Calculated properties

We ran rMS-RPBEl on eta-AuSn4 (Ccce) and found that its DOS within ~0.2 eV of E_F is 0.431 states/eV per atom.

We ran DFT-PBEsol on monoclinic RuGe₂ (C2/m) (at 5 GPa) and found that its lowest Γ-point phonon frequency excluding acoustic modes (imaginary reported as negative) is 127.3 cm⁻¹.

When rhombohedral Sr₂Au₃Ge (R3̄m) (-1.5% biaxial strain in the (0001) plane) is calculated with DFT-r2SCAN, the DOS within ~0.2 eV of E_F is 0.406 states/eV per atom, the E_strain is 4.281 meV per atom and the avg. in-plane stress (+ = tension) is -2.054 GPa.

When tetragonal GeSi₂ (I4̄m2) (-3% biaxial strain in the (001) plane, other dimensions held) is calculated with M11, the computed E_g^dir is 5.374 eV.

When NiRh5 (P-6m2) is calculated with DFT-PBEsol, the lowest Γ-point phonon frequency excluding acoustic modes (imaginary reported as negative) is 67.53 cm⁻¹.

When MgCdZn2S4 (R3m) (-3.6% uniaxial strain along [11-20], other dimensions held) is calculated with B1WC, the computed electronic band gap is 2.64 eV.

We ran MACE-MPA-0 (machine-learned potential) on monoclinic Y₂Sc₂SeS₃ (Pm) and found that its V/N is 20.7 Å^3/atom.

When hexagonal BeZn₂STe₂ (P6₃mc) is calculated with PET-OMAD-S (machine-learned potential), the V/N is 23.1 Å^3/atom.

When rhombohedral LiCuF₂ (R3̄m) is calculated with RPA@r²SCAN, the ΔH_f is -2.20 eV per atom.

We ran HSE12 on trigonal Mg₂CdO₃ (P3̄m1) (at 2 GPa) and found that its V/N is 10.3 Å^3/atom.

We ran TM on Cu3Au-type TaIr₃ and found that its computed electronic band gap is 0.00 eV.

When tetragonal Mg₂Rh (I4/mcm) is calculated with DFT-PBEsol, the ΔH_f is -0.33 eV per atom.

As measured, SnCl2 (Pnma) has a band gap of 3.9 eV (300 K, diffuse reflectance). We ran LAK on monoclinic SnCl₂ (C2/m) and found that its computed electronic band gap is 2.51 eV.

When trigonal Na₂BaS₂ (P3̄m1) is calculated with DFT-PBEsol, the electron band mass is 0.28 m_0.

When Hf2CrN (Immm) is calculated with DFT-PBEsol, the DOS within ~0.2 eV of E_F is 0.750 states/eV per atom, the mean magnitude of the group velocity on the Fermi surface is 2.437 10⁵ m/s, the spin polarisation in the vicinity of the Fermi level is 2.96 %, the Voigt–Reuss–Hill shear modulus is 83.37 GPa, the E_VRH is 216.7 GPa and the maximum site-projected spin moment is 0.273 μB.

When alpha-GeSe (Pnma) (-1% uniaxial strain along [010]) is calculated with rVV10, the E_strain is 0.342 meV per atom and the uniaxial stress (tension positive) is -0.433 GPa.

When tetragonal CuHg₂AlSe₄ (I4̄) is calculated with r²SCAN+D3(BJ)-ATM, the V/N is 24.9 Å^3/atom.

When orthorhombic Ru₃Pd₃Ge₂Si (Amm2) is calculated with DFT-PBEsol, the DOS within ~0.2 eV of E_F is 0.681 states/eV per atom, the Voigt–Reuss–Hill shear modulus is 55.89 GPa, the E_VRH is 154.0 GPa, the Poisson's ratio (Hill) is 0.378, the isotropic aggregate V_P is 5.242 km s⁻¹ and the transverse acoustic velocity v_T in polycrystalline form is 2.324 km s⁻¹.

When RuS2 (P42/mnm) is calculated with WC, the lowest Γ-point phonon frequency excluding acoustic modes (imaginary reported as negative) is -70.71 cm⁻¹.

We ran DFT-PBEsol on W2Ti4C5Si (P3m1) and found that its DOS within ~0.4 eV of E_F is 0.528 states/eV per atom.

We ran DFT-r2SCAN on LaYGa2 (Amm2) and found that its V/N is 26.2 Å^3/atom.

When MgPb2SSe2 (P3m1) is calculated with TASK, the computed electronic band gap is 1.32 eV.

When rhombohedral Mg₂CdZnO₄ (R3̄m) is calculated with DFT-PBEsol, the ΔH_f is -1.99 eV per atom.

We ran DFT-r2SCAN on tetragonal HfTaCd (P4/nmm) (on the lattice of HfTaAg) and found that its electron-phonon resistivity at 300 K is 37.4 micro-ohm cm.

When orthorhombic Al₄AsSb₃ (Amm2) (at 2 GPa) is calculated with DFT-r2SCAN, the longest Al bond length in the first coordination shell is 2.659 Å and the volumetric change is -3.095 %.

Experiment gives TlAsSe2 (P21/c) a volume of 27.29 Å³/atom (293 K, diffraction). We ran WC on rhombohedral TlAsSe₂ (R3m) and found that its V/N is 24.8 Å^3/atom.

In the lab, unstrained Ni3Al (cubic Cu3Au type (L1_2), Pm-3m) shows an ordered moment of 0.075 μB (for Ni, magnetisation). We ran optB86b-vdW+SOC on γ′-Ni₃Al (-0.8% biaxial strain in the (001) plane) and found that its DOS within ~0.2 eV of E_F is 0.928 states/eV per atom, its maximum site-projected spin moment is 0.230 μB and its highest atom-resolved orbital moment m_L in absolute value is 0.013 μB.

When tetragonal V₄Ru₆ZnIn (I4/mmm) is calculated with SG4, the ΔH_f is -0.25 eV per atom.

When rhombohedral In₂Ga₃As₄Sb (R3m) (-2% biaxial strain in the (0001) plane) is calculated with DFT-PBEsol, the V/N is 25.3 Å^3/atom.

When Mg6Hf2ZrIn3 (C2/m) (at 8 GPa) is calculated with DFT-r2SCAN, the longest Hf bond length in the first coordination shell is 3.027 Å and the volumetric change is -8.821 %.

We ran EV93 on rhombohedral Ag₂PbGeCl₆ (R3) (remark: doubtful) and found that its hole eff. mass (directional harmonic avg.) is 5.432 m_0.

We ran HSE12 on tetragonal WFe₃Si₂ (P4/mmm) (-0.75% uniaxial strain along [100]) (remark: without LO-TO splitting) and found that its highest optical phonon frequency at Γ is 482 cm⁻¹.